DFT results

ordered Mg$_{0.25}$Zn$_{0.75}$S$_{0.5}$Se$_{0.5}$ (#160) was studied in GW (G₀W₀@r2SCAN), where its computed bandgap equals 2.93 eV.
Within GGA-PBEsol, ordered AlP$_{0.75}$Sb$_{0.25}$ (#156) is found to have a computed bandgap of 0.23 eV.
Within PBEsol+SOC, TaTi4CN4 (P3m1) is found to have a computed bandgap of 0.00 eV.
In the lab, BAs (F-43m) shows a band gap of 1.81 eV (cubic). c-boron arsenide was studied in DD-r2SCANH, where its computed bandgap equals 1.87 eV.
Within LMBJ, Ga$_{2}$InAlN$_{3}$As (#8) is found to have a computed bandgap of 1.04 eV.
Measurements on In0.75Al0.25P (alloy, P63mc) find a band gap of 2.05 eV (nanostructure, 300 K, cathodoluminescence). Within HISS, ordered In$_{0.75}$Al$_{0.25}$P (#25) is found to have a computed bandgap of 2.44 eV.
CsLi2Cl3 (P-4m2) was studied in DFT-LDA, where its computed bandgap equals 5.34 eV.
SrBi2HfO6 (R3) (at 4 GPa) was studied in HSE06 hybrid DFT, where its computed bandgap equals 4.13 eV.
Bi$_{3}$Cd$_{2}$Mg$_{2}$Cs (#99) was studied in BLYP, where its computed bandgap equals 0.00 eV.
ordered ZnS$_{0.25}$Se$_{0.25}$Te$_{0.5}$ (#8) (+3% strain along the [010] axis, no transverse cell relaxation) was studied in DD-r2SCANH, where its computed bandgap equals 1.54 eV.
Within r2SCAN meta-GGA, ordered Ba$_{0.5}$Sr$_{0.5}$CaOTe (#156) (+1.2% equibiaxial strain in (0001)) is found to have a computed bandgap of 2.51 eV.
Within DFT-LDA, Ag$_{3}$Ru$_{3}$MoW (#38) is found to have a computed bandgap of 0.00 eV.
Within r2SCAN+D3(BJ)-ATM, Pt2CuZn (Fm-3m) is found to have a computed bandgap of 0.00 eV.
Within PBEsol+DMFT, RhV$_{7}$ (#229) is found to have a computed bandgap of 0.00 eV.
Within WC, ordered Sc$_{0.5}$Al$_{0.5}$N (#160) is found to have a computed bandgap of 2.67 eV.
Within HSE06 hybrid DFT, ordered Al$_{0.75}$Ga$_{0.25}$P$_{0.5}$Sb$_{0.5}$ (#6) is found to have a computed bandgap of 1.45 eV.